DFT results

1. Mg-Ir-Pt compound MgIrPt6 (#225): r²SCAN average interband ε2 from 800 to 2500 nm 49.9, spectrally averaged (700–1350 nm) volume-normalised absorption of a small nanosphere in water 2.1 μm² per μm³, spectrally averaged (400–700 nm) volume-normalised absorption of a small nanosphere in water 13.9 μm² per μm³
2. Ra2YBiO6 (Fm-3m): r²SCAN net magnetization 0.00 μB per atom
3. Ba-Ag-Sn compound BaAgSn3 (#107): GGA-PBEsol Allen–Dynes logarithmic average frequency 8.1 meV, λ⟨ω²⟩ 35 meV²
4. lithium titanium fluoride Li2TiF6 (#162): r²SCAN ΔEf -3.51 eV atom⁻¹
5. Ca4NF5 (#71): HSE calculated band gap 3.60 eV
6. Pb3O2(SeO4) (#11): r²SCAN+rVV10 net magnetization 0.00 μB per atom
7. double perovskite Cs2AgInF6 (#225): r²SCAN+rVV10 mean atomic volume 18.1 A^3/atom
8. lithium indium tin telluride LiInSnTe4 (#82): r²SCAN r2SCAN electronic dielectric constant 8.39
9. YCuSeS (P3m1): r²SCAN, averaged at 300 K avg. mh* 0.71 mₑ
10. lithium hafnium nitride Li2HfN2 (#164): r²SCAN density ρ 7.41 g/cm^3, energy relative to the most stable decomposition products -111 meV atom⁻¹, atomization energy per atom 5.18 eV atom⁻¹
11. RbSbTe2 (#166): r²SCAN+rVV10 density ρ 5.21 g/cm^3, energy relative to the most stable decomposition products -4 meV atom⁻¹, atomization energy per atom 2.76 eV atom⁻¹
12. Cd2SiS4 (#121): HSE calculated band gap 3.20 eV
13. tetragonal SiS2 (#122): r²SCAN+D4 mean atomic volume 21.8 A^3/atom [experiment: volume 21.34 Å³/atom (diffraction)]
14. Cu-Sn compound Cu5Sn (#155): GGA-PBE ΔEf 0.03 eV atom⁻¹
15. mercury fluoride HgF2 (#136): GGA-PBE calculated lowest direct bandgap 2.30 eV
16. LuInO2 (R3m): HSE calculated band gap 0.91 eV
17. Li-Cu-Al compound LiCuAl (#194): GGA-PBEsol density ρ 4.00 g/cm^3, N(EF) 0.26 per eV per atom
18. NbSe2Cl2 (#2): r²SCAN+rVV10, averaged at 300 K avg. mh* 2.58 mₑ
19. Sr4Al4Si4H3 (#156): r²SCAN density ρ 3.13 g/cm^3, energy relative to the most stable decomposition products 14 meV atom⁻¹, atomization energy per atom 3.65 eV atom⁻¹, N(EF) 0.03 per eV per atom
20. Pb3CO5 (P21/c): a learned potential, on a structure that the potential relaxed and DFT didn't equilibrium volume V0 from ML force field relaxation only (no DFT relaxation) 19.36 A^3/atom, MLIP formation energy (MLIP-relaxed structure, no DFT relaxation) -1.289 eV atom⁻¹, machine-learned force field energy above the hull of competing phases (MLFF-optimised geometry, not optimised by DFT) 48 meV atom⁻¹ [experiment: Pb3CO5 (Pnma): volume 16.12 Å³/atom (diffraction); Pb3CO5 (Pnma): formation enthalpy -273 kcal/mol (298 K)]
21. Y-Ag-In compound Y2Ag2In (#139): r²SCAN calculated band gap 0.00 eV
22. indium niobium sulfide InNbS2 (#187): GGA-PBEsol ΔEf -0.96 eV atom⁻¹
23. rubidium uranium oxide Rb2UO4 (#139): r²SCAN ΔEf -2.84 eV atom⁻¹ [experiment: formation enthalpy -452 kcal/mol (298 K, solution-reaction calorimetry)]
24. lithium germanide Li3Ge (#160): r²SCAN solar-weighted absorptance of a planar surface 52 %, negative of the ratio of the real to the imaginary part of the permittivity at 555 nm 0.23, R(555 nm) 36 %, daylight transmittance at a film thickness of 10 nm 46 %, reflectivity difference ΔR between polarisations at λ = 555 nm 34 points, plasma frequency anisotropy ωp,mid/ωp,max along the principal axes 1